When Hf1 Nb1 Pt2 Te8 (#12) is calculated with rVV10, the volume per atom is 28.6 A^3/atom. We ran r²SCAN on SmAg2Ge2 (I4/mmm) (-1% biaxial strain in the (001) plane) and found that its volume per atom is 20.4 A^3/atom. We ran r²SCAN on C1 Ge2 Ni2 Y2 (#12) (at 4 GPa) and found that its volume per atom is 15.7 A^3/atom. We ran r²SCAN on Sc2O3 (Pbca) and found that its volume per atom is 11.5 A^3/atom. In the lab, Sc2O3 (Ia-3) shows a volume of 11.80 Å³/atom (diffraction). When thallium(I) sulfide (#164) is calculated with LDA (remark: doubtful: it relaxed to a cell whose proportions differ from the given one's by over 8%), the volume per atom is 27.6 A^3/atom. Experimentally, Tl2S (P-3m1) has a volume of 28.71 Å³/atom (diffraction). When La2 Sc1 Se6 Ti1 (#225) (at 1 GPa) is calculated with CHGNet 0.3.0 (machine-learned potential), the volume per atom is 24.7 A^3/atom. We ran EAM (force field) on Cu3 Pd8 (#12) and found that its volume per atom is 14.1 A^3/atom. We ran r²SCAN on Al2 Au6 Cu1 (#12) (+1.2% biaxial strain in the (001) plane) and found that its volume per atom is 16.5 A^3/atom. We ran CHGNet 0.3.0 (machine-learned potential) on O6 V1 Y3 (#146) and found that its volume per atom is 13.8 A^3/atom. When Be1 Cd5 Te6 (#156) (-1.2% biaxial strain in the (11-20) plane) is calculated with PET-MAD-S 1.6 (machine-learned potential), the volume per atom is 32.7 A^3/atom. When O8 Si3 Ti1 (#10) is calculated with PET-OMat-S (machine-learned potential), the volume per atom is 8.7 A^3/atom. When Ti2ReSe2Te4 (P3m1) is calculated with r2SCAN+rVV10, the volume per atom is 25.7 A^3/atom. When Al8 Cu3 Ru1 (#21) (+1.2% biaxial strain in the (010) plane) is calculated with r²SCAN, the volume per atom is 14.9 A^3/atom. When InAl3SbAs3 (P3m1) (-2% biaxial strain in the (0001) plane) is calculated with PET-MAD-S 1.6 (machine-learned potential), the volume per atom is 25.1 A^3/atom. When Cd1 Pb3 S1 Se3 (#44) (Imm2 order with 50% unlike pairs) is calculated with r²SCAN, the volume per atom is 28.0 A^3/atom. When Xe (P63/mmc) (at 6 GPa) is calculated with rev-vdW-DF2, the volume per atom is 38.5 A^3/atom. We ran PET-OMat-S (machine-learned potential) on IrGa2O6 (Pnnm) and found that its volume per atom is 11.2 A^3/atom. When Al4 Cu1 Ni1 Rh2 (#38) is calculated with r²SCAN, the volume per atom is 12.8 A^3/atom. We ran r²SCAN on Hf1 P4 Sr2 Zr1 (#2) and found that its volume per atom is 22.7 A^3/atom. When cubic antiperovskite Ca3GeO (at 4 GPa) is calculated with WC, the volume per atom is 19.3 A^3/atom. Experimentally, Ca3GeO (Pm-3m) at ambient pressure has a volume of 21.14 Å³/atom (diffraction). When Fe2 Pd1 Te4 (#12) (spins parallel) is calculated with r²SCAN (remark: doubtful), the volume per atom is 22.8 A^3/atom. When tetragonal triuranium silicide (+2.4% biaxial strain in the (100) plane) is calculated with HISS, the volume per atom is 19.4 A^3/atom. In experiments on unstrained U3Si (I4/mcm), the volume is 19.77 Å³/atom (diffraction). We ran rev-vdW-DF2 on Hf1 S3 Se1 Zr1 (#6) and found that its volume per atom is 23.0 A^3/atom. We ran LDA on Cu5 Hg1 (#189) and found that its volume per atom is 12.2 A^3/atom. We ran GGA-PBEsol on Ga2 In1 (#139) (remark: doubtful: the k-mesh, or the interpolation on it, may be too coarse) and found that its volume per atom is 20.5 A^3/atom. When S2 Se2 Sn1 Zr1 (#156) (+1.2% biaxial strain in the (0001) plane) is calculated with r2SCAN+D3(BJ), the volume per atom is 24.7 A^3/atom. When Ti5Al2C3 (R-3m) (+2% uniaxial strain along [11-20]) is calculated with PET-OMAD-S (machine-learned potential), the volume per atom is 13.0 A^3/atom. When C4H12Cl2PtS2 (#14) (at 0.5 GPa) is calculated with r2SCAN+D3(BJ), the volume per atom is 10.9 A^3/atom. When dicalcium ruthenate (#64) (at 8 GPa) is calculated with MACE-MPA-0 (machine-learned potential), the volume per atom is 12.1 A^3/atom. In experiments on Ca2RuO4 (Pbca) at ambient pressure, the volume is 12.69 Å³/atom (diffraction). We ran PET-OMat-S (machine-learned potential) on Al5 Rh4 Ti1 (#123) (-2.25% biaxial strain in the (001) plane) and found that its volume per atom is 13.8 A^3/atom. We ran LDA on NaCa2GaO4 (I-42m) and found that its volume per atom is 14.0 A^3/atom. We ran PET-MAD-S 1.6 (machine-learned potential) on C4H7I2NS2 (Cc) (+2.4% uniaxial strain along [010]) and found that its volume per atom is 16.0 A^3/atom. Measurements on unstrained C4H7I2NS2 (Cc) find a volume of 15.58 Å³/atom (293 K, diffraction).